Computed values

Bi2Na2O2SSe (space group P4mm) was studied in DFT-r2SCAN, where its volume equals 19.2 Å³/atom.

Within PET-MAD-S 1.6 (machine-learned potential), Al4GaP5 (space group I-4) is found to have a volume of 20.5 Å³/atom.

MgP4 (space group P2_1/c) was studied in PBEsol+D3, where its volume equals 19.0 Å³/atom. Experiment gives it a volume of 19.46 Å³/atom (diffraction).

AlBr6CdRb (space group P312) was studied in DFT-r2SCAN, where its volume equals 34.9 Å³/atom.

BiCl6Li2Rb (space group R-3) was studied in PET-OMat-S (machine-learned potential), where its volume equals 31.0 Å³/atom.

cubic perovskite O3SiSr (external pressure of 10 GPa) was studied in TPSSh, where its volume equals 9.4 Å³/atom. Measurements on O3SiSr (C2/c) at ambient pressure find a volume of 14.87 Å³/atom (293 K, diffraction).

Within MACE-MPA-0 (machine-learned potential), CdZnS2 (space group R3m) (-0.8% uniaxial strain along [0001]) is found to have a volume of 23.1 Å³/atom.

Within DFT-PBEsol, AsB2In2Sb3 (space group Pmm2) is found to have a volume of 24.0 Å³/atom.

Within SOGGA, Ti3Fe3Ir3InGa2 (space group Imm2) is found to have a volume of 13.4 Å³/atom.

Within rSCAN, AlMgSc2 (space group Fm-3m) is found to have a volume of 20.8 Å³/atom.

AsBa2BiOSr2 (space group Imm2) was studied in DFT-r2SCAN, where its volume equals 32.9 Å³/atom.

Within DFT-HSE06, chalcopyrite CuGaSe2 (space group I-42d) is found to have a volume of 22.2 Å³/atom. Measurements on it find a volume of 21.76 Å³/atom (293 K, diffraction).

NaBaScWO6 (space group F-43m) was studied in DFT-HSE06, where its volume equals 13.0 Å³/atom.

Within DFT-r2SCAN, CdGa4Bi4Se (space group R3m) is found to have a volume of 31.5 Å³/atom.

Within DFT-r2SCAN, La3SnZn2 (space group P4/mmm) is found to have a volume of 27.9 Å³/atom.

AgAu2Mg2ZnZr2 (space group P-4m2) was studied in rVV10, where its volume equals 19.1 Å³/atom.